Calculated properties

We ran rev-vdW-DF2 on KTaO3 (Pm-3m) and found that its lowest q = 0 optical phonon frequency ν_opt (minus sign if imaginary) is 82.56 cm⁻¹.
When tetragonal Hg₂SnSiAs₄ (I4̄, #82) (+1% biaxial strain in the (001) plane) is calculated with PET-MAD-S 1.6 (machine-learned potential), the volume per atom is 26.5 Å3/atom.
We ran r²SCAN on Ba2Ag2AsP (P-6m2) and found that its formation energy is -0.92 eV per atom.
When rhombohedral niobium gallium carbide (R3̄m, #166) is calculated with MS-PBEl, the formation energy is -0.50 eV per atom.
When hexagonal zinc telluride (P6₃mc, #186) (+2.4% biaxial strain in the (0001) plane) is calculated with LDA, the theoretical band gap is 1.14 eV. Experiment gives ZnTe (P63mc) a band gap of 2.3 eV (nanostructure, micro-photoluminescence of single nanowires at room temperature).
When cubic Ca₂SiGeO₆ (Fm3̄m, #225) is calculated with PBEsol (remark: doubtful: the cell and its end members may not have kept one structure), the mixing energy relative to CaSiO₃ and CaGeO₃ in the Pm3̄m structure is 1.785 meV per atom.
When tetragonal Ti₂WIn (P4/mmm, #123) (+3% uniaxial strain along [110], other dimensions held) is calculated with optB86b-vdW, the DOS within ~0.2 eV of EF is 0.684 states/eV per atom, the average Fermi velocity is 3.176 10⁵ m/s, the E_strained − E_unstrained is 11.65 meV per atom and the longitudinal stress in uniaxial tension (+) or compression (−) is 7.146 GPa.
We ran optB88-vdW on tetragonal Ag₂Pt₃Zn (P4/mmm, #123) and found that its volume per atom is 16.1 Å3/atom.
When rhombohedral AlB₄N₄P (R3m, #160) (+1.2% shear strain between [11-20] and [1-100]) is calculated with rVV10, the theoretical band gap is 0.00 eV.
We ran r²SCAN on trigonal Ta₂W₇ (P3̄m1, #164) and found that its crystallographic density Dx is 18.70 g/cc, its average nearest-neighbor distance ⟨dNN⟩ is 2.740 Å, its cell parameter a is 4.509 Å, its c-axis length is 8.315 Å and its ⟨dNN⟩ (Ta site, 14-fold coordination) is 2.948 Å.
We ran r²SCAN on triclinic CaBr₃ (P1̄, #2) and found that its volume per atom is 33.3 Å3/atom.
We ran PET-MAD-S 1.6 (machine-learned potential) on tetragonal CaMg₂H₆ (P4/mmm, #123) (+0.8% biaxial strain in the (110) plane) and found that its E_strained − E_unstrained is 0.497 meV per atom and its mean in-plane stress σ∥ (positive = tensile) is 0.834 GPa.
When rhombohedral In₂Ga₃As₂Sb₃ (R3m, #160) (+1% biaxial strain in the (10-10) plane) is calculated with GAM, the E_strained − E_unstrained is 1.278 meV per atom and the mean in-plane stress σ∥ (positive = tensile) is 0.782 GPa.
When cubic HfTiRu₂ (Fm3̄m, #225) (-1.2% biaxial strain in the (001) plane) is calculated with PBEsol, the lowest q = 0 optical phonon frequency ν_opt (minus sign if imaginary) is 184.9 cm⁻¹.
When monoclinic Be₂ZnCdTe₄ (Pm, #6) is calculated with optPBE-vdW, the formation energy is -0.40 eV per atom.
When InGaAlN3 (P3m1) (at 2.5 GPa) is calculated with PBEsol (remark: without LO-TO splitting), the highest phonon wavenumber at q = 0 (without LO–TO splitting) is 755 cm⁻¹.
We ran optB86b-vdW on orthorhombic LaYCuGe (Amm2, #38) and found that its DOS within ~0.2 eV of EF is 0.945 states/eV per atom and its average Fermi velocity is 2.402 10⁵ m/s.
We ran MACE-MPA-0 (machine-learned potential) on tetragonal AlHfPd₂ (P4/mmm, #123) and found that its lowest q = 0 optical phonon frequency ν_opt (minus sign if imaginary) is 73.49 cm⁻¹.
We ran PBEsol on orthorhombic Zr₄AgAl₃ (Pmmm, #47) and found that its Debye temperature from elastic constants is 325.0 K.
When trigonal Na₂SrO₂ (P3̄m1, #164) is calculated with HSE06+BSE, the RI at 589 nm (incl. excitons) is 1.998.
We ran r²SCAN-L on CuAgP (F-43m) and found that its DOS within ~0.4 eV of EF is 0.453 states/eV per atom and its mixing energy relative to Cu₂P and Ag₂P in the Fm3̄m structure is 96.92 meV per atom.
When tetragonal YHfAs (P4/nmm, #129) is calculated with HSE06, the lowest q = 0 optical phonon frequency ν_opt (minus sign if imaginary) is 109.9 cm⁻¹.
When orthorhombic InSnF₅ (Immm, #71) is calculated with DD-RSH-CAM, the theoretical band gap is 4.86 eV.
When tetragonal WAl₃ (P4/mmm, #123) is calculated with r²SCAN (remark: doubtful), the DOS within ~0.2 eV of EF is 0.428 states/eV per atom and the average Fermi velocity is 6.445 10⁵ m/s.